DFT-PBEsol gives GaBP2 (space group P-4m2) an elastic constant C33 of 229.4 GPa, an elastic constant C44 of 100.6 GPa, a Poisson's ratio (Hill) of 0.213, an empirical Vickers hardness estimate of 12.66 GPa, a polycrystalline P-wave velocity of 7.752 km/s and a transverse acoustic velocity vT in polycrystalline form of 4.680 km/s. DFT-PBEsol gives hcp Mg an elastic constant C33 of 71.04 GPa, an elastic constant C44 of 19.35 GPa, a Poisson's ratio (Hill) of 0.273, a polycrystalline P-wave velocity of 6.021 km/s, a transverse acoustic velocity vT in polycrystalline form of 3.365 km/s and a ΘD (elastic) of 395.6 K. As measured, it has a C33 of 62 GPa (hexagonal, single crystal), a C44 of 16.32 GPa (hcp, single crystal, 298 K, adiabatic), a Poisson's ratio of 0.28 (hcp, 298 K), a longitudinal speed of sound of 5.77 km/s (polycrystal, 295 K), a transverse speed of sound of 3163 m/s (293 K) and a Debye temperature of 410 K. DFT (r2SCAN) gives Mo3Ag (space group P4/mmm) an elastic constant C33 of 248.4 GPa, an elastic constant C44 of 97.33 GPa, a Poisson's ratio (Hill) of 0.335, a polycrystalline P-wave velocity of 5.189 km/s, a transverse acoustic velocity vT in polycrystalline form of 2.587 km/s and a ΘD (elastic) of 342.1 K. DFT-PBEsol gives YNaSe2 (space group R-3m) an elastic constant C33 of 58.29 GPa, an elastic constant C44 of 23.44 GPa, a Poisson's ratio (Hill) of 0.236, a polycrystalline P-wave velocity of 4.136 km/s, a transverse acoustic velocity vT in polycrystalline form of 2.431 km/s and a ΘD (elastic) of 274.6 K. DFT (r2SCAN) predicts that HfTi2ZrN4 (space group P4mm) has an elastic constant C33 of 515.5 GPa, an elastic constant C44 of 137.9 GPa, a Poisson's ratio (Hill) of 0.239, a polycrystalline P-wave velocity of 7.762 km/s, a transverse acoustic velocity vT in polycrystalline form of 4.548 km/s and a ΘD (elastic) of 678.7 K. DFT-PBEsol predicts that smithsonite (ZnCO3) (space group R-3c) has an elastic constant C33 of 156.2 GPa, an elastic constant C44 of 43.39 GPa, an ω_max(Γ) of the simulation cell of 1404 cm^-1, a Poisson's ratio (Hill) of 0.316, a polycrystalline P-wave velocity of 6.782 km/s and a transverse acoustic velocity vT in polycrystalline form of 3.522 km/s. DFT-PBEsol gives TlBiTe2 (space group R-3m) an elastic constant C33 of 43.44 GPa, an elastic constant C44 of 33.02 GPa, a Poisson's ratio (Hill) of 0.251, a polycrystalline P-wave velocity of 2.767 km/s, a transverse acoustic velocity vT in polycrystalline form of 1.597 km/s and a ΘD (elastic) of 163.3 K. DFT-PBEsol predicts that ordered Mg0.5Cd0.5Te (space group R3m) has an elastic constant C33 of 61.29 GPa, an elastic constant C44 of 11.03 GPa, a Poisson's ratio (Hill) of 0.352, a polycrystalline P-wave velocity of 3.411 km/s, a transverse acoustic velocity vT in polycrystalline form of 1.631 km/s and a ΘD (elastic) of 168.9 K. DFT-PBEsol predicts that ordered Sc0.5Al0.5N (space group R-3m) has an elastic constant C33 of 510.8 GPa, an elastic constant C44 of 144.1 GPa, a Poisson's ratio (Hill) of 0.220, a polycrystalline P-wave velocity of 10.25 km/s, a transverse acoustic velocity vT in polycrystalline form of 6.141 km/s and a ΘD (elastic) of 946.6 K. DFT-PBEsol gives Co6NbTi (space group P-6m2) an elastic constant C33 of 480.4 GPa, an elastic constant C44 of 113.3 GPa, a Poisson's ratio (Hill) of 0.289, a polycrystalline P-wave velocity of 6.754 km/s, a transverse acoustic velocity vT in polycrystalline form of 3.682 km/s and a ΘD (elastic) of 544.9 K. DFT-PBEsol gives HfTi2C3 (space group P-3m1) an elastic constant C33 of 480.1 GPa, an elastic constant C44 of 195.0 GPa, a Drude plasma energy ħω_p averaged over directions of 3.591 eV, a Drude plasma frequency for light polarized in the basal plane of 3.512 eV, a Drude plasma energy ħω_p along the c axis of 3.744 eV and a directionally averaged resistivity–mean free path product of 24.19 10⁻¹⁶ Ω m². DFT-PBEsol predicts that TiHf2N3 (space group I4/mmm) has an elastic constant C33 of 581.8 GPa, an elastic constant C44 of 130.0 GPa, a Poisson's ratio (Hill) of 0.247, a polycrystalline P-wave velocity of 6.708 km/s, a transverse acoustic velocity vT in polycrystalline form of 3.886 km/s and a ΘD (elastic) of 581.2 K. DFT-PBEsol predicts that MoTiN (space group I-4m2) has an elastic constant C33 of 291.3 GPa, an elastic constant C44 of 105.9 GPa, a Drude plasma energy ħω_p averaged over directions of 3.072 eV, a Drude plasma frequency for light polarized in the basal plane of 3.126 eV, a Drude plasma energy ħω_p along the c axis of 2.961 eV and a directionally averaged resistivity–mean free path product of 16.80 10⁻¹⁶ Ω m². DFT-PBEsol gives GeC (space group R-3m) an elastic constant C33 of 419.4 GPa, an elastic constant C44 of 97.75 GPa, a Poisson's ratio (Hill) of 0.180, a polycrystalline P-wave velocity of 7.711 km/s, a transverse acoustic velocity vT in polycrystalline form of 4.818 km/s and a ΘD (elastic) of 685.4 K. DFT-PBEsol predicts that BaGaGeH (space group P3m1) has an elastic constant C33 of 62.61 GPa, an elastic constant C44 of 43.63 GPa, a Poisson's ratio (Hill) of 0.187, a polycrystalline P-wave velocity of 4.212 km/s, a transverse acoustic velocity vT in polycrystalline form of 2.614 km/s and a ΘD (elastic) of 313.9 K. DFT-PBEsol predicts that hexagonal LaBr3 (space group P63/m) has an elastic constant C33 of 58.60 GPa, an elastic constant C44 of 24.65 GPa, a Poisson's ratio (Hill) of 0.279, a polycrystalline P-wave velocity of 3.205 km/s, a transverse acoustic velocity vT in polycrystalline form of 1.776 km/s and a ΘD (elastic) of 189.1 K. DFT (r2SCAN) gives Co6WTa (space group P-6m2) an elastic constant C33 of 553.4 GPa, an elastic constant C44 of 130.6 GPa, a Poisson's ratio (Hill) of 0.282, a polycrystalline P-wave velocity of 6.135 km/s, a transverse acoustic velocity vT in polycrystalline form of 3.378 km/s and a ΘD (elastic) of 497.8 K. DFT-PBEsol predicts that epsilon-TiH2 (space group I4/mmm) (at 3 GPa) has an elastic constant C33 of 182.8 GPa, an elastic constant C44 of 24.93 GPa, a Poisson's ratio (Hill) of 0.415, a polycrystalline P-wave velocity of 7.051 km/s, a transverse acoustic velocity vT in polycrystalline form of 2.689 km/s and a ΘD (elastic) of 478.8 K. DFT-PBEsol predicts that ZnCdSSe (space group R3m) has an elastic constant C33 of 115.5 GPa, an elastic constant C44 of 18.78 GPa, a Poisson's ratio (Hill) of 0.342, a polycrystalline P-wave velocity of 4.183 km/s, a transverse acoustic velocity vT in polycrystalline form of 2.050 km/s and a ΘD (elastic) of 239.5 K. DFT-PBEsol predicts that WNbC (space group P4/nmm) has an elastic constant C33 of 548.2 GPa, an elastic constant C44 of 133.9 GPa, a Drude plasma energy ħω_p averaged over directions of 6.376 eV, a Drude plasma frequency for light polarized in the basal plane of 6.339 eV, a Drude plasma energy ħω_p along the c axis of 6.451 eV and a directionally averaged resistivity–mean free path product of 8.334 10⁻¹⁶ Ω m². DFT-PBEsol gives wurtzite ZnO (space group P63mc) (+1.5% uniaxial strain along [0001]) an elastic constant C33 of 227.7 GPa, an elastic constant C44 of 34.98 GPa, an energy difference ΔE with respect to the unstrained lattice of 0.988 meV/atom, a uniaxial stress (tension positive) of 2.239 GPa, a Poisson's ratio (Hill) of 0.371 and a polycrystalline P-wave velocity of 5.881 km/s. As measured, unstrained ZnO (P63mc) has a Poisson's ratio of 0.36 (polycrystal, 298 K) and a longitudinal speed of sound of 6.4 km/s (300 K). As measured, unstrained ZnO (hexagonal (6mm), P63mc) has a C44 of 42.5 GPa (single crystal). As measured, unstrained ZnO (zincite, P63mc) has a C33 of 210.9 GPa (single crystal, 298 K). DFT-PBEsol predicts that PtRuTiSi2 (space group I-4m2) has an elastic constant C33 of 351.2 GPa, an elastic constant C44 of 38.87 GPa, a Drude plasma energy ħω_p averaged over directions of 4.389 eV, a Drude plasma frequency for light polarized in the basal plane of 3.845 eV, a Drude plasma energy ħω_p along the c axis of 5.311 eV and a directionally averaged resistivity–mean free path product of 12.28 10⁻¹⁶ Ω m². DFT-PBEsol predicts that Al2InN3 (space group I-4m2) has an elastic constant C33 of 232.8 GPa, an elastic constant C44 of 122.7 GPa, a Poisson's ratio (Hill) of 0.287, an empirical Vickers hardness estimate of 13.27 GPa, a polycrystalline P-wave velocity of 7.776 km/s and a transverse acoustic velocity vT in polycrystalline form of 4.248 km/s. DFT (r2SCAN) gives TiRu2Ta3 (space group P4/mmm) an elastic constant C33 of 281.0 GPa, an elastic constant C44 of 100.6 GPa, a Drude plasma energy ħω_p averaged over directions of 3.592 eV, a Drude plasma frequency for light polarized in the basal plane of 3.978 eV, a Drude plasma energy ħω_p along the c axis of 2.657 eV and a directionally averaged resistivity–mean free path product of 17.55 10⁻¹⁶ Ω m².